Mn4(C2O4)(PO4)2·2H2O (P21/c): theory against experiment

Volume. Calculations give 11.43 Å³/atom with r2SCAN+U+rVV10. Experiment gives 11.57 Å³/atom (296 K, diffraction).